Simulation summary

- C6H10S2 in P21/c, +1.5% biaxial strain in the (001) plane, other dimensions held: HSE06+D3 mean nearest-neighbor separation 1.169 Å, minimum distance from C to its nearest neighbors 1.082 Å, maximum first-shell C–neighbour separation r_max 1.096 Å
- Bi2SbS4 in Imma: DFT (LDA) density of electronic states g(E) within roughly 0.4 eV on either side of the Fermi level 0.336 states/eV per atom
- Pb3HgS4 in Pmm2: WC (remark: doubtful: it includes the strain energy of another functional's geometry) formation enthalpy -0.40 eV per atom
- Cs2ScAlF4Cl4 in I4/mmm: SG4 formation enthalpy -2.65 eV per atom
- Al2Cu4Ni in R-3m: r2SCAN+rVV10 volume per atom 12.1 Å³/atom
- Cu5Ag4 in I4/mmm: EAM (force field) (remark: doubtful: it relaxed to a cell whose proportions differ from the given one's by over 8%) compression modulus 116 GPa
- Nb2CaSrO6 in Pmn21, +1.5% uniaxial strain along [010]: BEEF-vdW density of electronic states g(E) within roughly 0.4 eV on either side of the Fermi level 0.317 states/eV per atom
- InBP2 in P3m1, -1.5% biaxial strain in the (0001) plane: PET-OMat-S (machine-learned potential) volume per atom 17.8 Å³/atom
- RhLiNa2H6 in P-3m1: DFT (r2SCAN) compression modulus 21 GPa
- BaLaTi2O6 in P4/mmm: DFT (PBEsol) density of electronic states g(E) within roughly 0.2 eV on either side of the Fermi level 0.260 states/eV per atom
- ZnIrSr2 in P21/m: DFT (LDA) density of electronic states g(E) within roughly 0.2 eV on either side of the Fermi level 0.400 states/eV per atom
- PtS2Cl6 in P-1: HSE06+D3(BJ) (remark: doubtful) electron band mass 0.84 m_0
- TiVHf2O8 in C222: optPBE-vdW formation enthalpy -3.30 eV per atom
- GaIn3AsSb3 in Pm: PET-MAD-S 1.6 (machine-learned potential) lowest zone-center optical phonon frequency (negative if imaginary) 42.77 cm⁻¹
- C8H20AuF6N4P in C2/m, at 1 GPa: r2SCAN+D3(BJ) (remark: doubtful) electron band mass 1.76 m_0
- SnGeSe2 in Pmn21, +0.5% uniaxial strain along [100]: hybrid DFT (HSE06) computed band gap 1.05 eV
- Zn2Ni4Y3 in C2/m, on the lattice of Sc3Ni4Zn2: r2SCAN+rVV10 density of electronic states g(E) within roughly 0.2 eV on either side of the Fermi level 0.458 states/eV per atom
- Cu4Al in P213, -2% biaxial strain in the (110) plane: EAM (force field) energy relative to the unstrained structure 2.848 meV per atom, mean biaxial stress (tension positive) -1.758 GPa
- Ag3Pb2BaO6 in C2/m: DFT (PBEsol) density of electronic states g(E) within roughly 0.4 eV on either side of the Fermi level 0.305 states/eV per atom, G_H 32.42 GPa, aggregate Young's modulus Y (VRH) 85.57 GPa, isotropic Poisson ratio (VRH) 0.320, longitudinal wave velocity of the polycrystalline aggregate 3.785 km s⁻¹, shear sound speed (polycrystalline) 1.949 km s⁻¹
- CS2 in Cmce, -1.6% biaxial strain in the (001) plane: rVV10 50th-percentile optical transition energy 3.861 eV
- C2H4N4 in P21/c, at 1.5 GPa: CHGNet 0.3.0+D3(BJ) (machine-learned potential) volume per atom 9.2 Å³/atom [lab value: C2H4N4 (P21/c) at ambient pressure: volume 10.72 Å³/atom (200 K, diffraction)]
- ZnHg3Se3Te in Pmm2: DFT (r2SCAN) (remark: without LO-TO splitting) highest Γ-point phonon frequency 189 cm⁻¹
- NbCsRb2O4 in I-42m: SevenNet-0+D3(BJ) (machine-learned potential) volume per atom 24.6 Å³/atom
- Sn2SiSSe5 in P3m1: r2SCAN+rVV10 formation enthalpy -0.39 eV per atom
- MgBaC2N4 in R-3m: DD-r2SCANH computed minimum direct band gap 4.745 eV
- POCl3 in Pmn21, at 3 GPa: GW (G₀W₀@HSE06) optical absorption threshold at 10 per micron 8.717 eV, optical reflectance for 589 nm light 5.772 %, index of refraction at 589 nm 1.632, Im(ñ) at 589 nm 0.000, index of refraction at 193 nm 1.768, Im(ñ) at 193 nm 0.000
- TaV7 in I4/mmm: OFR2 density of electronic states g(E) within roughly 0.2 eV on either side of the Fermi level 1.691 states/eV per atom
- Cu2C2N2SeS in P3m1: MS2 (remark: doubtful: it includes the strain energy of another functional's geometry) formation enthalpy 0.33 eV per atom
- Rb2LiNF6 in Fm-3m: SCAN+rVV10 volume per atom 12.5 Å³/atom
- CsMg2Zn2Bi3 in R-3m: PET-MAD-S 1.6 (machine-learned potential) volume per atom 32.0 Å³/atom
- NpSi2 in C2/c, +3.6% uniaxial strain along [010], other dimensions held: DFT (LDA) computed band gap 0.00 eV
- C6H2B2Cl2O4 in P-1, at 1 GPa: DFT (LDA) (remark: doubtful) orientationally averaged effective hole mass (harmonic average) 1.400 m_0